Simulation summary

r²SCAN gives Th$_2$RhP (space group #63) a cell volume per atom of 24.4 Å3/atom. r2SCAN+rVV10 gives MgSc$_3$Rh$_4$Te$_4$ (space group #215) a cell volume per atom of 20.3 Å3/atom. r2SCAN+U predicts that K2MnAs2O7 (space group P-421m) has a cell volume per atom of 16.8 Å3/atom. HSE06+D3 gives 2H-SnS2 (space group P-3m1) a cell volume per atom of 21.8 Å3/atom. r²SCAN predicts that GeSiSb2As2 (space group P3m1) has a cell volume per atom of 29.2 Å3/atom. HSE06+D3 predicts that Pt$_2$BP$_7$F$_{24}$ (space group #6) has a cell volume per atom of 16.7 Å3/atom. r²SCAN gives trigonal SrGe$_2$ a cell volume per atom of 25.4 Å3/atom. As measured, SrGe2 (P-3m1) has a volume of 25.11 Å³/atom (diffraction). r²SCAN gives Fe$_7$Ni$_{16}$B$_6$ (space group #139) a cell volume per atom of 9.8 Å3/atom.